DFT results

## BiSc₄Se₃ [Pmmm], uniaxial strain ∥ [010]: +2.4%, transverse dimensions constant
HSE06 results
computed band gap: 0.00 eV

## Fe₄La₂AsPN₂ [Amm2], ferromagnetic
PBEsol results
formation energy: -0.89 eV atom⁻¹

## In₄ZnAs₄S [R3m]
PBEsol results
average volume per atom: 26.6 Å³/atom

## HfAg₂Rb₂Te₄ [C2/m], (001) plane strained biaxially by +2%
PBEsol results
strain energy Es: 4.440 meV/atom
mean biaxial stress (tension positive): 1.141 GPa

## Cu₇Pt₂ [Immm]
PBEsol results
θD from the mean sound velocity: 318.1 K

## SnPt2S2Se4 [P3m1], -1.2% uniaxial strain along [1-100]
r2SCAN+D3(BJ) results
remark: doubtful: the average over energy may be far from the value at the Fermi level itself, and can even change the other way
near-Fermi-level density of states (DOS, window half-width ≈ 0.2 eV): 0.086 states/eV per atom

## Cd3SnTe4 [Pm-3m]
rSCAN results
average volume per atom: 29.0 Å³/atom

## MnTiF6 [P-1]
HLE16 results
net magnetic moment μ: 0.00 μB/atom

## ordered Sc₀.₆₂₅Ga₀.₃₇₅N [Cmmm]
RPA@r2SCAN results
energy relative to the ordered P2/m structure: 8.426 meV/atom

## Cu₂MgGeTe₄ [Amm2]
HSEsol results
computed band gap: 0.00 eV

## C30H12O4 [P-1], at 8 GPa
HSE06+D3 results
average volume per atom: 7.6 Å³/atom
experiment: C30H12O4 (P-1) at ambient pressure: volume = 9.64 Å³/atom (100 K, diffraction)

## AlN [Fm-3m], -0.75% uniaxial strain along [001]
TASK results
hole effective mass (harmonic mean over directions): 0.616 m₀

## PdRuV₆ [Pm3̄]
r2SCAN+rVV10 results
near-Fermi-level density of states (DOS, window half-width ≈ 0.2 eV): 0.765 states/eV per atom

## AlPSnS [P3m1]
PET-OMAD-S+D3(BJ) (machine-learned potential) results
bulk elastic modulus: 47 GPa

## ZrMoSeTe₃ [P3m1], shear strain of +0.75% between the [112̄0] and [0001] directions
r2SCAN results
near-Fermi-level density of states (DOS, window half-width ≈ 0.4 eV): 0.269 states/eV per atom

## wurtzite cadmium(II) oxide, +2% [112̄0] uniaxial strain
r2SCAN results
average volume per atom: 16.4 Å³/atom
experiment: unstrained CdO (Fm-3m): volume = 12.95 Å³/atom (diffraction)

## Ga₈LaSr [C2/m], (001) plane strained biaxially by +0.5%
r2SCAN results
average volume per atom: 20.8 Å³/atom

## FePt2Zn [Pmmm], spins parallel
PBEsol results
near-Fermi-level density of states (DOS, window half-width ≈ 0.4 eV): 0.611 states/eV per atom
spin polarisation of the electronic states near the Fermi level: -54.12 %
largest local spin magnetic moment μ_spin: 3.052 μ_B

## MnPdRhFe [I4̄m2], at a pressure of 6 GPa
PBEsol results
computed band gap: 0.00 eV

## CoPt₄Fe₅ [P4/mmm]
HSE06 results
computed band gap: 0.00 eV

## Ni₂PtCo₃ [P2/m], +2.25% [010] uniaxial strain
PBEsol results
average volume per atom: 11.5 Å³/atom

## Zr₆GeSb₂ [P6̄]
LDA results
near-Fermi-level density of states (DOS, window half-width ≈ 0.4 eV): 0.651 states/eV per atom

## Nb4ZrFe5 [P4/mmm], at 6 GPa
N12 results
near-Fermi-level density of states (DOS, window half-width ≈ 0.2 eV): 0.923 states/eV per atom
spin polarisation of the electronic states near the Fermi level: 65.12 %
largest local spin magnetic moment μ_spin: 1.080 μ_B

## PtAgCu6 [P4/mmm]
PBEsol results
elastic stiffness coefficient c44: 92.80 GPa
Poisson's ratio νH in the Hill approximation: 0.339
longitudinal wave velocity of the polycrystalline aggregate: 4.747 km/s
transverse elastic wave velocity in the polycrystal: 2.342 km/s
θD from the mean sound velocity: 337.2 K